First-principles data

## (H₃O)Cl₂ in C2/m, no. 12
r2SCAN+D4 results
mean atomic volume: 15 Å^3/atom

## MnFeO3(OH) in P2
r2SCAN+rVV10 results
mean atomic volume: 8 Å^3/atom

## CaTiO₃ in R3̄c, no. 167
r²SCAN results
mean atomic volume: 11 Å^3/atom
experiment: CaTiO3 (Pnma): volume = 11.17 Å³/atom (298 K, diffraction)

## Pd2AlSi2 in I4/mmm
r²SCAN results
mean atomic volume: 16 Å^3/atom